formula; space group; case; theory; result; measured
beta-Si3N4; -; -; r2SCAN; net magnetization 0.0 μB per atom; -
AcAgSn; P63/mmc; -; r2SCAN with the coupling to phonons; electronic specific heat coefficient γ calculated with r2SCAN 0.98 mJ/(mol K²); -
intermetallic Sc2CoCu; P4/mmm; -; r2SCAN+rVV10; calculated VBM–CBM gap 0.0 eV; -
rhombohedral GeSb2Te4; -; start: r²SCAN; derived from G₀W₀@r2SCAN; distance of the one-shot GW band gap from 0.8 eV 0.25 eV; -
Tl2SeO3; P-3; -; r2SCAN+rVV10; "crystallographic density Dx 7.43 g/cm3; E_coh per atom 3.56 eV per atom"; -
KAg3S2 (potassium silver sulfide); Fd-3m; -; r2SCAN; net magnetization 0.0 μB per atom; -
PtGa2Se4 (platinum gallium selenide); I4/m; -; r2SCAN+rVV10; "crystallographic density Dx 6.61 g/cm3; energy relative to competing phases 41 meV per atom; E_coh per atom 3.86 eV per atom"; -
Li2ZnSe2 (lithium zinc selenide); P3m1; -; r2SCAN+rVV10; "crystallographic density Dx 4.20 g/cm3; E_coh per atom 3.21 eV per atom"; -
Na3SbSeS3; R3m; -; a calculation of effective masses (r2SCAN on HSE06's structure, without spin-orbit coupling); "⟨mh*⟩ 1.47 m_e; conduction-band density of states effective mass 0.92 m_e; minimum directional electron effective mass 0.80 m_e; effective electron mass mn* in the direction of largest mass 1.12 m_e; vertical energy gap from the conduction band edge to the next band up 2.04 eV; hole density-of-states effective mass 2.29 m_e"; -
HfZrO4 (hafnium zirconium oxide); P-4m2; -; PBEsol, of the electrons alone; "refractive index 2.320; n_max − n_min 0.121"; -
Bi2SrSb2O9; I4/mmm; -; r2SCAN, averaged at 300 K; ⟨mh*⟩ 1.96 m_e; -
CdInGaTe4 (cadmium indium gallium telluride); I-4; -; HSE06; calculated direct band gap 1.86 eV; -
MgPH; C2; -; GW (G₀W₀@r2SCAN); calculated VBM–CBM gap 3.5 eV; -
CaZrMoH6 (calcium zirconium molybdenum hydride); F-43m; without spin polarization; r2SCAN; calculated direct band gap 1.30 eV; -
Zn3Si2S3; R3m; -; r2SCAN; "crystallographic density Dx 3.59 g/cm3; energy relative to competing phases 282 meV per atom; E_coh per atom 3.28 eV per atom"; -
Ba3Pb5S8; R-3m; -; r2SCAN; "crystallographic density Dx 6.09 g/cm3; energy relative to competing phases 24 meV per atom; E_coh per atom 4.05 eV per atom"; -
Ac3Cu2Ge4 (actinium copper germanide); C2/m; (112) surface; r2SCAN; surface energy 0.9 J/m^2; -
NaCl-type YSe; -; -; r2SCAN; atomic volume 24 A^3/atom; volume = 23.76 Å³/atom (diffraction)
WS2 (tungsten sulfide); R-3m; gap: HSE06, wavelength: 589, thickness: 500; r2SCAN+D4 with independent particles and HSE06's gap; high-frequency dielectric constant ε∞ in the independent-particle approximation 10.27; WS2 (3R, R3m): electronic permittivity = 19 (in the basal plane, 298 K, derived from reflectance at 0.83 um)
Ca2Tl9N; P-3m1; -; r2SCAN+rVV10, from the Fermi surface; average Drude plasma frequency 4.31 eV; -
ZrBr3; P63/mcm; -; r2SCAN+rVV10; "crystallographic density Dx 4.49 g/cm3; energy relative to competing phases -25 meV per atom"; density = 4.52 g/cm³ (hexagonal)
KIO3; R3; -; r2SCAN; atomic volume 18 A^3/atom; KIO3 (P1): volume = 17.76 Å³/atom (diffraction)
Sr2H6BI; R3m; wavelength: 1064; at 1064 nm, r2SCAN carried to HSE06's gap by Miller's rule; "effective nonlinear optical coefficient at 1064 nm maximized over phase-matching directions 2.02 pm/V; squared phase-matched non-linear coefficient over refractive index cubed at 1064 nm 0.742 pm²/V²; Kurtz–Perry effective NLO coefficient dKP at a fundamental wavelength of 1064 nm 1.96 pm/V; maximum SHG coefficient d for parallel pump and harmonic polarizations at 1064 nm 2.99 pm/V"; -
intermetallic PdAg2Au; P4/mmm; -; r2SCAN; net magnetization 0.0 μB per atom; -
Ca3Hg4Po; R-3m; -; r2SCAN, from the Fermi surface; average Drude plasma frequency 3.12 eV; -
CuAl2-type CuIn2; I4/mcm; -; linear response in PBEsol; electron-phonon interaction constant λ 0.47; -
NaAgI2 (sodium silver iodide); P3m1; -; r2SCAN; enthalpy of formation -0.9 eV per atom; -
Ba2HfS4; I4/mmm; -; HSE06; calculated VBM–CBM gap 1.7 eV; -
Hf4SbTe3; P-6m2; -; rev-vdW-DF2; enthalpy of formation -0.6 eV per atom; -
cubic perovskite BaNbO3; Pm-3m; -; linear response in PBEsol; electron-phonon interaction constant λ 0.18; -
intermetallic SrPd2Be2; I4/mmm; wavelength: 633, thickness: 10; PBEsol; "chroma in the L*a*b* color space 16; solar absorptance of a flat surface 32 %; luminous transmittance in daylight (10 nm film) 39 %; spectral width of the hyperbolic region 0.00 eV; absolute reflectance anisotropy between polarizations at 633 nm 2 points"; -
Li2ZnGe3; Pna21; compare: mixture; LDA against the same mixture; energy above the competing phase assemblage in the local-density approximation 11 meV per atom; -